1. In2As3Sc3N8 (No. 6): r2SCAN calculated E_gap 0.79 eV
2. Mg5S3Se2 (R3m), (11-20) surface, 6.2 Å film: HSE06 calculated E_gap 3.83 eV
3. NiSi (nickel monosilicide) (No. 59), (010) face, 11.5 Å thick layer: vdW-DF2 calculated E_gap 0.00 eV; vs measured: bulk NiSi (Pnma): band gap = 0 eV (metallic, no gap)
4. alpha-MgCl2 (R-3m), sheet, 2 layers: r2SCAN calculated E_gap 6.79 eV; vs measured: bulk MgCl2 (R-3m): band gap = 9.2 eV
5. LaSO (No. 64): PBEsol calculated E_gap 1.33 eV; vs measured: optical gap = 2.56 eV (the onset of absorption within the sulphur pairs, at an unstated temperature, by diffuse reflectance, on a powder)
6. ordered Hf0.5Zr0.5O2(100) (No. 119), 6.0 Å thick layer: HSE06@PBE calculated E_gap 5.57 eV
7. InSb (indium monoantimonide), (110) surface slab, around 11 angstroms thick, outermost antimony swapped out for phosphorus: PBE0@PBE calculated E_gap 1.44 eV
8. ilmenite-type lithium metatantalate (No. 148): HSE06 calculated E_gap 6.05 eV; vs measured: LiTaO3 (R3c): band gap = 4.6 eV
9. ordered Hf0.25Ti0.75O2 (No. 38): PBE calculated E_gap 2.87 eV
10. ordered InAs0.5P0.5(11-20) (No. 156), 6.3 Å thick layer: BLYP calculated E_gap 1.16 eV
11. Li3AgH4F8 (R-3m): HSE06@PBE calculated E_gap 5.26 eV
12. Ge3Si (Imm2), (010) surface, 19.6 Å film, hydrogen-capped: HSE06@PBE calculated E_gap 0.88 eV